{"formula": "Ba2SbI", "sg": "P4/mmm", "xc": "DFT-LDA", "density of states within about 0.2 eV of the Fermi level [states/eV per atom]": 0.185, "mean Fermi velocity [10⁵ m/s]": 2.950}
{"formula": "Zn3SSe2", "sg": "Cmc2_1", "case": "under biaxial strain of -1.5% in the (100) plane", "xc": "MACE-MPA-0 (machine-learned potential)", "energy relative to the unstrained cell [meV/atom]": 3.490, "mean in-plane stress, positive in tension [GPa]": -1.649}
{"formula": "fluorite HfO2", "xc": "DFT (PBE)", "electron effective mass [m_e]": 0.85}
{"formula": "BaAl4", "sg": "I4/mmm", "xc": "r2SCAN meta-GGA", "volume [Å³/atom]": 24}
{"formula": "Heusler MnPd2Sb", "xc": "LDA (VWN)", "density of states within about 0.2 eV of the Fermi level [states/eV per atom]": 0.456, "mean Fermi velocity [10⁵ m/s]": 5.194, "spin polarisation near the Fermi level [%]": -17.23, "largest spin moment on one atom [μB]": 3.887, "observed": "ordered moment = 4.4 μB (for Mn, magnetic and neutron diffraction study)"}
{"formula": "PtGeSSe", "sg": "P4mm", "xc": "DFT (PBEsol)", "density of states within about 0.4 eV of the Fermi level [states/eV per atom]": 0.381}
{"formula": "HfZrTi2Re8", "sg": "P3m1", "xc": "PET-OMat-S (machine-learned potential)", "formation energy [eV/atom]": -0.3}
{"formula": "InBPAs", "sg": "P3m1", "xc": "HSEsol", "calculated band gap [eV]": 0.0}
{"formula": "YScSi2O7", "sg": "C2", "case": "under biaxial strain of +3.6% in the (001) plane", "xc": "r2SCAN meta-GGA", "remark": "doubtful", "electron effective mass [m_e]": 1.29}
{"formula": "B4 ZnO", "xc": "SevenNet-l3i5 (machine-learned potential)", "formation energy [eV/atom]": -1.4, "observed": "formation enthalpy = -350.5 kJ/mol, or -1.816 eV/atom (wurtzite, 298.15 K)"}
{"formula": "Sr3InFeO6", "sg": "R-3c", "xc": "r2SCAN meta-GGA", "magnetic moment [μB/atom]": 0.0}
{"formula": "WNbCSi", "sg": "R3m", "xc": "DFT (PBE)", "density of states within about 0.2 eV of the Fermi level [states/eV per atom]": 0.777, "mean Fermi velocity [10⁵ m/s]": 3.948}